{"compound": "CdMn2I6", "space_group": "No. 162", "method": "r2SCAN+U+rVV10", "D_calc [g/cm3]": 5.24, "ΔE vs. competing phases [meV atom⁻¹]": 2}
{"compound": "YAuS2", "space_group": "No. 194", "method": "hybrid DFT (HSE06)", "Young's modulus [GPa]": 36.7, "elastic shear modulus [GPa]": 13, "bulk modulus (K) [GPa]": 60}
{"compound": "β-ZnP2", "space_group": "No. 14", "experiment": "ZnP2 (tetragonal, P41212): formation enthalpy = -101.7 kJ/mol (298 K)", "method": "DFT (r2SCAN)", "ΔEf [eV/atom]": -0.3}
{"compound": "Mn2CoPb", "space_group": "No. 44", "method": "DFT (r2SCAN)", "maximum atomic magnetic moment μ_max [μB]": 3.89, "μ0M [T]": 0.00, "spin polarization ratio at the Fermi energy (absolute value) [%]": 0.00, "ferromagnetic stabilization energy relative to the lowest competing magnetic order [meV per magnetic atom]": -11}
{"compound": "TlAuS2", "space_group": "No. 127", "method": "hybrid DFT (HSE06)", "ΔEf [eV/atom]": -0.2}
{"compound": "SrZrN2", "space_group": "R-3m", "method": "DFT (r2SCAN)", "D_calc [g/cm3]": 5.89, "ΔE vs. competing phases [meV atom⁻¹]": -85, "cohesive energy of the solid [eV/atom]": 5.83}
{"compound": "PrUN2", "space_group": "No. 166", "method": "DFT (r2SCAN)", "remark": "4f moments left out", "maximum atomic magnetic moment μ_max [μB]": 1.27, "μ0M [T]": 0.00, "spin polarization ratio at the Fermi energy (absolute value) [%]": 0.00, "ferromagnetic stabilization energy relative to the lowest competing magnetic order [meV per magnetic atom]": -17}
{"compound": "kagome Fe3Sn2", "system": "u: 7.6, double counting: fixed, bands: r2scan, kelvin: 600", "method": "r2SCAN+DMFT at 600 K with U = 7.6 eV and a fixed double counting, paramagnetic", "DMFT-calculated electronic gap of the paramagnet [eV]": 0.0, "maximum single-axis long-lived local moment of the paramagnetic phase from DMFT [μB]": 1.64, "maximum DMFT instantaneous local moment √⟨m_z²⟩ [μB]": 2.264}
{"compound": "Ca5Sb3", "space_group": "P63/mcm", "method": "r2SCAN+rVV10", "elastic shear modulus [GPa]": 29, "Young's modulus [GPa]": 70}
{"compound": "Sr3AsP2", "space_group": "No. 189", "method": "r2SCAN+rVV10", "ΔEf [eV/atom]": -1.3}
{"compound": "Cs2Rb5O2Br3", "space_group": "I4/mmm", "method": "hybrid DFT (HSE06)", "calculated smallest direct band-gap energy Eg,dir [eV]": 1.92}
{"compound": "cubic Laves phase ZrW2", "system": "(311) slab", "method": "DFT (r2SCAN)", "vacuum work function [eV]": 3.9}
{"compound": "LaIn2Br5", "space_group": "No. 62", "method": "G₀W₀@HSE06", "minimum direct G0W0 band gap (HSE06 starting point) [eV]": 4.17, "Eg^dir − Eg (HSE06+G0W0) [eV]": 0.00}
{"compound": "MgGaAlS4", "space_group": "I-4", "method": "r2SCAN+rVV10", "volume per atom [A^3/atom]": 22}
{"compound": "Ho2Th", "space_group": "No. 71", "method": "DFT (r2SCAN)", "volume per atom [A^3/atom]": 31}
{"compound": "ScMoSi", "space_group": "P-62m", "system": "(11-20) surface", "method": "DFT (r2SCAN)", "surface energy [J m-2]": 2.0}
{"compound": "CaLa2SnN", "space_group": "No. 123", "method": "DFT (r2SCAN)", "net spin moment [μ_B/atom]": 0.0}
{"compound": "Hg2CdTe2S", "space_group": "No. 36", "method": "r2SCAN+rVV10", "volume per atom [A^3/atom]": 31}
{"compound": "Fe3Ir4", "space_group": "I4/mmm", "method": "DFT (r2SCAN)", "ΔEf [eV/atom]": 0.0}
{"compound": "rock-salt TaC", "experiment": "bulk modulus = 344 GPa (room-temperature experiment of Brown et al. 1966)", "method": "DFT (r2SCAN)", "bulk elastic modulus [GPa]": 341}
{"compound": "B20 CoSi", "method": "the RPA on the volume (on r2SCAN's orbitals)", "V0 (RPA) [A^3/atom]": 10.98}
{"compound": "ZrMn6GaSn5", "space_group": "P-6m2", "method": "DFT (r2SCAN)", "net spin moment [μ_B/atom]": 0.0}
{"compound": "Fe7Ga", "space_group": "I4/mmm", "method": "DFT (r2SCAN)", "μ_0M (r2SCAN) [T]": 2.20, "self-consistent r2SCAN anisotropy field [T]": 0.4, "upper bound on (BH)_max from self-consistent r2SCAN [kJ/m³]": 603, "dimensionless magnetic hardness calculated self-consistently with r²SCAN": 0.31}
{"compound": "ScHf4NbSi4", "space_group": "No. 83", "method": "DFT (r2SCAN)", "maximum atomic magnetic moment μ_max [μB]": 0.15, "μ0M [T]": 0.05, "spin polarization ratio at the Fermi energy (absolute value) [%]": 6}
{"compound": "DyPtAl", "space_group": "No. 62", "method": "DFT (r2SCAN)", "bulk elastic modulus [GPa]": 124}
{"compound": "Cd2MnI6", "space_group": "No. 162", "method": "r2SCAN+U+rVV10", "maximum atomic magnetic moment μ_max [μB]": 4.63, "μ0M [T]": 0.00, "ferromagnetic stabilization energy relative to the lowest competing magnetic order [meV per magnetic atom]": -1}
{"compound": "YIrAl", "space_group": "No. 62", "method": "DFT (PBEsol)", "volume per atom [A^3/atom]": 19}
{"compound": "MoNi4As2", "space_group": "No. 136", "method": "DFT (r2SCAN)", "calculated VBM–CBM gap [eV]": 0.0}
{"compound": "Mg2SiO4", "space_group": "No. 36", "experiment": "Mg2SiO4 (Pnma): density = 3.2 g/cm³ (theoretical density)", "method": "DFT (r2SCAN)", "D_calc [g/cm3]": 3.85, "ΔE vs. competing phases [meV atom⁻¹]": 208, "cohesive energy of the solid [eV/atom]": 5.65}
{"compound": "SiTeS", "space_group": "No. 12", "method": "hybrid DFT (HSE06)", "calculated smallest direct band-gap energy Eg,dir [eV]": 2.55}
{"compound": "Mg2ZnAs2", "space_group": "No. 156", "method": "hybrid DFT (HSE06)", "calculated VBM–CBM gap [eV]": 1.1}
{"compound": "Sc2Co", "space_group": "No. 140", "experiment": "formation enthalpy = -80.09 kJ/mol (powder, direct synthesis calorimetry)", "method": "DFT (PBEsol)", "ΔEf [eV/atom]": -0.3}